Simulation summary

We ran PET-MAD-S 1.6 (machine-learned potential) on trigonal AlIn2P2Sb (P-3m1) and found that its mean atomic volume is 21 Å³/atom.

We ran OFR2 on trigonal ordered Hf0.5Zr0.5O (P321) and found that its formation energy is -2.8 eV atom⁻¹.

We ran r²SCAN on rhombohedral Sn3PO4F3 (R3) (remark: without LO-TO splitting) and found that its top zone-centre optical mode is 1047 cm^-1. Measurements on Sn3PO4F3 (R3) find a highest zone-centre phonon of 1058 cm⁻¹ (powder, FTIR absorption in KBr).

We ran HSE on trigonal AlGa2NAs2 (P3m1) and found that its theoretical VBM–CBM gap is 0.0 eV.

We ran GGA-PBEsol on rhombohedral In2BaP2 (R-3m) (remark: without LO-TO splitting) and found that its top zone-centre optical mode is 261 cm^-1.

We ran evGW0@PBEsol on tetragonal MgKP (P4/nmm) and found that its theoretical VBM–CBM gap is 2.8 eV.

We ran GGA-PBEsol on tetragonal IrTa (P4/mmm) and found that its mean density of states in a window of roughly ±0.2 eV centred on E_F is 0.712 states/eV per atom, its Fermi-surface average of v_F is 6.581 10⁵ m/s, its G_H is 120.7 GPa, its polycrystalline Young's modulus (Hill) is 319.1 GPa, its elastic modulus C11 is 491.3 GPa and its elastic modulus C12 is 163.6 GPa.

We ran r²SCAN on L12 PtFe3 (Pm-3m) and found that its length of lattice vector a is 3.746 Å, its ρ is 11.46 g/cm^3, its mean nearest-neighbor separation is 2.649 Å and its avg. distance from Fe to its 12 NNs is 2.649 Å. As measured, it has a = 3.73 Å (L1_2, ordered, below 850 C).

We ran GGA-PBEsol on hexagonal cadmium sulphide (uniaxial strain ε = -1% along [0001]) and found that its mean atomic volume is 25 Å³/atom. In the lab, unstrained CdS (P63mc) shows a volume of 25.12 Å³/atom (diffraction).

When monoclinic ZrAsSe (C2/m) is calculated with GGA-PBEsol, the mean density of states in a window of roughly ±0.4 eV centred on E_F is 0.194 states/eV per atom.

When cubic InBa2PO6 (Fm-3m) is calculated with HISS+SOC, the conduction-band effective mass is 0.29 m0.

When orthorhombic Fe4Mo (Fmmm) is calculated with LDA, the net magnetization is 1.7 μB/atom.